trigonal ordered WSe1.5Te0.5 in P3m1 by r2SCAN+D3(BJ) → calculated band-gap energy 0.94 eV
cubic EuTe in Fm-3m, uniaxial strain ε = +1% along [111] by GGA-PBEsol → calculated band-gap energy 0.00 eV; vs observed: unstrained EuTe (Fm-3m): band gap 2.0 eV (4f-5d, optical spectroscopy)
Ga6Se2Te7 in C2/m by HSE → calculated band-gap energy 0.00 eV
tetragonal CuAgZr2Si4 in P-4m2, uniaxial strain ε = +1% along [110] by GGA-PBEsol → calculated band-gap energy 0.00 eV
hexagonal MoWSe2Te2 in P-6m2, biaxially strained by -0.5% in the (0001) plane by r2SCAN+D3(BJ) → calculated band-gap energy 0.45 eV
monoclinic HfGe2TiO8 in C2/m, biaxially strained by +1% in the (010) plane by GW (G0W0 from PBE) → calculated band-gap energy 3.11 eV
monoclinic AgAl in C2/m, biaxially strained by +0.5% in the (100) plane by GGA-PBEsol → calculated band-gap energy 0.00 eV
C15 Al2La, at 1.5 GPa by PBEsol+D3(BJ)+SOC → calculated band-gap energy 0.00 eV; vs observed: Al2La (Fd-3m) at ambient pressure: band gap 0 eV (a metal, no gap)